Cs2TeCl4I2 (space group I4/mmm, #139), at 3 GPa by DFT (LDA) → volume 29.9 Å³/atom
Co2CuAl (space group I4/mmm, #139) by EAM (force field) → volume 12.5 Å³/atom
SnF3 (space group Fm-3m, #225) by PET-MAD-S 1.6 (machine-learned potential) → volume 20.9 Å³/atom
Hg8SeTe7 (space group P-42m, #111) by PET-MAD-S 1.6 (machine-learned potential) → volume 34.8 Å³/atom
CuAlCl4 (cuprous aluminum tetrachloride) (space group I-4, #82) by PET-OMat-S (machine-learned potential) → volume 27.3 Å³/atom; vs experiment: CuAlCl4 (Pna21): volume = 25.06 Å³/atom (293 K, diffraction)
Pb2CdSnSe4 (space group P2/m) by MACE-MPA-0 (machine-learned potential) → volume 27.8 Å³/atom
CaB2SnO6 (space group R-3c, #167) by DFT-r2SCAN → volume 11.1 Å³/atom; vs experiment: CaB2SnO6 (R-3): volume = 10.96 Å³/atom (diffraction)
orthorhombic tungsten monoboride by DFT-HSE06 → volume 10.3 Å³/atom; vs experiment: WB (I41/amd): volume = 10.27 Å³/atom (diffraction)
TiSi2C3 (space group P3m1, #156) by PET-OMAD-S (machine-learned potential) → volume 11.2 Å³/atom
LiScSn2O6 (space group R3), +2.4% uniaxial strain along [0001] by N12 → volume 11.5 Å³/atom
Be2SnSiAs4 (space group I-4) by vdW-DF-cx → volume 20.7 Å³/atom
GaVO4 (gallium vanadate) (space group Fd-3m, #227) by DFT-HSE06 → volume 11.4 Å³/atom
HfZr2S5Se (space group P3m1, #156) by rev-vdW-DF2 → volume 22.8 Å³/atom
NbAgCoNi3 (space group R3m) by DFT-PBEsol → volume 12.2 Å³/atom
RhPt2Zn (space group I-4m2) by TM → volume 14.3 Å³/atom
Mg2Hf2Ti (space group I4/mmm, #139) by mBEEF → volume 20.7 Å³/atom
K6F4BrCl (space group C2/m, #12) by SevenNet-l3i5 (machine-learned potential) → volume 25.9 Å³/atom
BaGeAs (space group P-6m2, #187) by DFT-PBEsol → volume 27.9 Å³/atom
BeHgS2 (space group Cm, #8), -0.75% biaxial strain in the (001) plane by DFT-PBEsol → volume 18.7 Å³/atom
CaCdAl4 (space group F-43m) by DFT (LDA) → volume 19.4 Å³/atom
Cu2CdSiSe2Te2 (space group Fmm2) by DFT (LDA) → volume 23.8 Å³/atom
Ba4SiP (space group P4/mmm, #123) by DFT-PBEsol → volume 37.9 Å³/atom
LiCu3TiTe4 (space group P-43m, #215), +3% biaxial strain in the (111) plane by PET-MAD-S 1.6 (machine-learned potential) → volume 25.9 Å³/atom
VMnGa (space group I4mm, #107) by DFT-r2SCAN → volume 12.5 Å³/atom
NOF (nitrosyl fluoride) (space group P212121, #19), at 1.5 GPa by DFT (LDA) (remark: doubtful: it relaxed to a cell whose proportions differ from the given one's by over 8%) → volume 11.2 Å³/atom
PdNiAuIn (space group Pmmm, #47), -3% biaxial strain in the (001) plane by DFT-PBEsol → volume 14.8 Å³/atom
IrRuGe (space group P-62m, #189) by rev-vdW-DF2 → volume 14.9 Å³/atom
Co4ZrTaSi4 (space group Cmmm, #65) by DFT-r2SCAN → volume 12.8 Å³/atom
Cd5ZnS2Te4 (space group P3m1, #156) by DFT-r2SCAN → volume 30.6 Å³/atom
Na3H2F (space group Immm, #71), at 1.5 GPa by DFT-r2SCAN → volume 12.6 Å³/atom
CaAs2 (space group P21/m, #11) by DFT-HSE06 → volume 23.1 Å³/atom
ScSn2NbO6 (space group Amm2, #38) by DFT-PBEsol → volume 13.7 Å³/atom